We ran HSE06 hybrid DFT on Y3AgZn2 in P-3m1 and found that its calculated band gap is 0.00 eV. We ran SG4 on β-Si₃N₄ (-2% uniaxial strain along [0001]) and found that its calculated band gap is 4.34 eV. In the lab, unstrained Si3N4 (amorphous) shows a band gap of 5.0 eV (stoichiometric). We ran DD-r2SCANH on CsNaPH in P3m1 and found that its calculated band gap is 2.67 eV. When Ni₄TaHfSi₄ in Cmmm, No. 65 is calculated with MS0, the calculated band gap is 0.00 eV. When FeC₂N₂S₂ in C2/m, No. 12 (+1.5% uniaxial strain along [100], other dimensions held) is calculated with HISS (remark: not the ground state), the calculated band gap is 3.65 eV. Experiment gives unstrained FeC2N2S2 (C2/m) a band gap of 3.2 eV (powder, diffuse reflectance). We ran vdW-DF-C09 on Sn2S3Se in C2/m and found that its calculated band gap is 0.68 eV. When SnIn in Pm3̄m, No. 221 is calculated with HSE03, the calculated band gap is 0.00 eV. When SnIn (phase not stated) is measured, the band gap is 0 eV (a metal, no gap). We ran HSE06 hybrid DFT on Mo₇Nb in Im3̄m, No. 229 and found that its calculated band gap is 0.00 eV. When Si2CN4 in Aea2 (+0.5% biaxial strain in the (001) plane) is calculated with SCAN0, the calculated band gap is 6.87 eV. We ran HSE06 hybrid DFT on PdCoSrBaN in Imma, No. 74 and found that its calculated band gap is 0.00 eV. When AlInB₂P₄ in Pmm2, No. 25 (at 5 GPa) is calculated with r2SCANh, the calculated band gap is 0.98 eV. We ran DSH on CdAs2PbO6 in R3 (on the lattice of CdSb2PbO6) and found that its calculated band gap is 2.93 eV.